Compound; Symmetry; Case; Functional; Remark; Result; expt.
PdCoP; #129; -; PBEsol+DMFT; -; "largest long-lived d-shell local moment in the paramagnetic state 0.051 μB; largest instantaneous d-shell moment m_inst 1.352 μB; mass enhancement m*/m 1.180"; -
Pb5Al6; #167; -; DFT (LDA); -; calculated Eg 0.00 eV; -
Pb3Be2S3Se2; #166; -; DFT-r2SCAN; -; calculated Eg 0.00 eV; -
MgS; #136; -; DFT-HSE06; without LO-TO splitting; ω_max(Γ) 366 cm-1; MgS (Fm-3m): highest zone-centre phonon = 240 cm⁻¹ (infrared spectroscopy)
CuRh2Zr; #225; -; DFT-HSE06; -; ΔHf -0.72 eV/atom; -
CSe; #62; at 0.5 GPa; vdW-DF2; "doubtful: the cell may not be fully relaxed; without LO-TO splitting"; ω_max(Γ) 992 cm-1; -
TaSi4C5; #156; -; DFT (LDA); -; density of states within about 0.2 eV of the Fermi energy 0.291 states/eV per atom; -
zircon-type CrCaO4; -; at 2.5 GPa; DFT (LDA); -; calculated Eg^dir 2.221 eV; -
CaGeO3 perovskite; #62; -0.75% biaxial strain in the (100) plane; rigid-ion Morse (force field); -; V/N 10.4 Å³/atom; unstrained CaGeO3 (Pnma): volume = 10.32 Å³/atom (diffraction)
CrP; #109; -; HSEsol; without LO-TO splitting; ω_max(Γ) 483 cm-1; -
NiB; Cmcm; +4.5% shear strain between [010] and [100]; DFT-r2SCAN; -; frequency of the lowest Γ-point optical mode (negative values denote imaginary frequencies) 205.4 cm-1; -
AlHgSI; #156; -; PET-MAD-S 1.6+D3(BJ) (machine-learned potential); without LO-TO splitting; ω_max(Γ) 450 cm-1; -
NiNaO2; #14; +4.5% shear strain between [100] and [010]; DFT-PBEsol; -; net magnetic moment μ 0.25 μB/atom; -
wurtzite MgSe; #186; +0.75% biaxial strain in the (11-20) plane; M06-2X; -; calculated Eg 5.76 eV; unstrained MgSe (zincblende, F-43m): band gap = 4.0 eV
Pt2S2ClF3; P1; -; vdW-DF3-opt1; -; calculated Eg^dir 1.840 eV; -
RbSeO4; #2; on the lattice of KSeO4; DFT-HSE06; -; calculated Eg^dir 5.883 eV; -
MgInAlSe4; I-4; -; DFT-HSE06; -; calculated Eg^dir 2.876 eV; -
NaScTe2; #113; -; MS-B86bl; -; directionally averaged hole effective mass (harmonic mean) 0.395 m_e; -
CuNiCaSi; #186; -; DFT-PBEsol; -; bulk resistivity at room temperature 8.9 uOhm cm; -
Al2AgPd; #123; -; DFT-PBEsol; -; frequency of the lowest Γ-point optical mode (negative values denote imaginary frequencies) 83.33 cm-1; -
Hg2ZnCdSe3Te; #8; -; PET-OMAD-S (machine-learned potential); -; V/N 28.3 Å³/atom; -
Bi2Zn2RbCs; #99; -; r2SCAN+SOC; -; density of states within about 0.2 eV of the Fermi energy 0.129 states/eV per atom; -
4Hb-TaS2; #194; -; HSE06+D3(BJ); -; density of states within about 0.4 eV of the Fermi energy 0.404 states/eV per atom; -
Bi2MgSrRb2; #115; -; DFT (LDA); -; average electron effective mass 0.08 m_e; -